Mn2CoO6, neutral Co-on-Mn antisite in a sheet, 27-atom cell / r²SCAN (remark: not the ground state; doubtful: two programs disagree under PBEsol) / net spin moment of the cell 19 μB
gallium monosulfide in R-3m, No. 166, Ta substitutional on Ga, 1 of 14 replaced / DSH / calculated widest gap near the Fermi level 1.933 eV / calculated gap between filled and empty levels 1.933 eV / net spin moment of the cell 2 μB / largest spin moment on one atom 1.258 μB; vs lab value: GaS (3-layer polytype, R-3m): band gap = 2.55 eV (film, room-temperature photoluminescence)
Zr3WN6 in Cmc21, No. 36, Mo substitutional on W, 1 of 4 replaced / r2SCAN+SOC (remark: doubtful: it includes the strain energy of another functional's geometry) / substitution energy 0.37 eV
LaCu4AsP2 in P4/nmm, No. 129, neutral La vacancy defect, 32-atom host supercell, chemical potentials taken from the elemental phases / r²SCAN / formation energy 3.79 eV
Hf6FeCo2N6 in Fmmm, No. 69 / PET-OMat-S (machine-learned potential) / formation energy -1.43 eV per atom
cupric sulfate in P-42c, No. 112 / r²SCAN / density of states within about 0.4 eV of the Fermi level 0.250 states/eV per atom / spin polarisation near the Fermi level -77.01 % / largest spin moment on one atom 0.685 μB; vs lab value: CuSO4 (Pnma): ordered moment = 0.83 μB (for Cu, 4.2 K)
MgAgAs-type ErNiSb, Si substitutional on Sb, 1 of 8 replaced / HISS / largest spin moment on one atom 3.019 μB
Y6RuGa2(10-10) surface in P-62m, No. 189, thickness t = 6.7 Å / r²SCAN / work function 3.04 eV
Sb6SeTe8 in C2/m, sheet, 2 layers / r2SCAN+D3(BJ) / electron affinity 4.29 eV
paramontroseite vanadium(IV) oxide, Cr substitutional on vanadium, 1 of 8 replaced / HSE / density of states within about 0.4 eV of the Fermi level 0.001 states/eV per atom / net spin moment of the cell 9 μB / largest spin moment on one atom 2.556 μB
ScPt3Al2 in P63/mmc, (10-10) surface, 11.1 Å film / DFT-LDA / work function 4.40 eV
BaPdSn3 in I4mm, (100) surface, 9.8 Å film / HSE (remark: doubtful: it includes the strain energy of another functional's geometry) / surface energy 0.63 J/m²
SrCaSn2O6 in Pmn21, N substituting for O (site 4 of 4), 1 in 24 / HSE (remark: doubtful: it includes the strain energy of another functional's geometry) / substitution energy 5.24 eV
MoAl5 in R-3c / r2SCAN+SOC / density of states within about 0.4 eV of the Fermi level 0.247 states/eV per atom
La2Y3Bi4Sb in Imm2, No. 44 / WC / density of states within about 0.4 eV of the Fermi level 0.193 states/eV per atom
Sn2SiSe2S2 in Cm, No. 8 / r²SCAN (remark: doubtful: the cell and its end members may not have kept one structure) / energy of mixing from Sn2SiSe4 and Sn2SiS4 in the Cm structure -5.251 meV/atom